PBEsol gives N(i)^{×} in TaNb2N3 (No. 187) (24 atoms per supercell, pure elements as reference) an E_form of 4.78 eV.
RPBE predicts that a (100)-oriented RuSeTe surface (No. 31) (5.9 Å slab) (remark: doubtful: it includes the strain energy of another functional's geometry) has a surface energy σ of 1.01 J m⁻².
PBEsol predicts that Li(i)^{×} in InGaAl4P6 (No. 21) (24 atoms per supercell) has a max. displacement of host atoms of 0.094 Å.
rSCAN gives Vac(Si)^{×} (site 1 of 2) in ordered Sn0.25Si0.75O2 (No. 65) (24 atoms per supercell) a net μ_spin per cell of 4 μ_B and a highest spin moment of any atom of 0.543 μ_B.
LAK predicts that a (10-11)-oriented Si-XII surface (5.8 Å thick hydrogen-passivated film) has a valence band maximum below the vacuum level of 4.95 eV.
vdW-DF-cx gives the (100) surface of Pb5SeTe4 (C2/m) (19.8 Å film) a valence band maximum below the vacuum level of 4.76 eV.
PBE+D3(BJ) predicts that ordered GaTe0.25Se0.5S0.25 (No. 156) has a cell parameter a of 3.819 Å and a unit cell dimension c of 15.86 Å.
WC predicts that TaNbO5 (Pm) has a calculated widest band gap in the vicinity of the Fermi level of 1.786 eV and a calculated energy gap between occupied and unoccupied states of 1.786 eV.
LAK predicts that Vac(Al)^{×} (next to 4 As) in ordered AlP0.2As0.6Sb0.2 (No. 160) (40 atoms per supercell) (remark: doubtful: the moment doesn't fit the electron count, so bands are partly filled on this k-mesh) has a calculated widest band gap in the vicinity of the Fermi level of 0.907 eV and a calculated energy gap between occupied and unoccupied states of 0.000 eV.
MACE-MPA-0 (machine-learned potential) predicts that face-centered cubic Sc has a G_H of 26.12 GPa, an isotropic Young's modulus in the Voigt–Reuss–Hill (VRH) scheme of 66.56 GPa, an elastic constant C11 of 65.41 GPa, an elastic constant C12 of 41.01 GPa, an elastic constant C44 of 43.22 GPa and a Poisson's ratio ν_H in the Hill approximation of 0.274. In the lab, Sc (P63/mmc) shows a Poisson's ratio of 0.279 (polycrystal, 295 K). In the lab, Sc (hexagonal, P63/mmc) shows a Young's modulus of 74.4 GPa. In the lab, Sc (α, hcp, P63/mmc) shows a shear modulus of 29.4 GPa (300 K).
PBE gives a (11-20)-oriented FePtSi4 surface (No. 166) (7.6 Å slab) (remark: doubtful: it includes the strain energy of another functional's geometry) a surface energy σ of 1.38 J m⁻².
optB86b-vdW gives a (100)-oriented Zr6CN5 surface (No. 12) (9.8 Å slab) (remark: doubtful: the k-mesh, or the interpolation on it, may be too coarse) a density of states within about 0.2 eV of the Fermi energy of 0.400 states/eV per atom.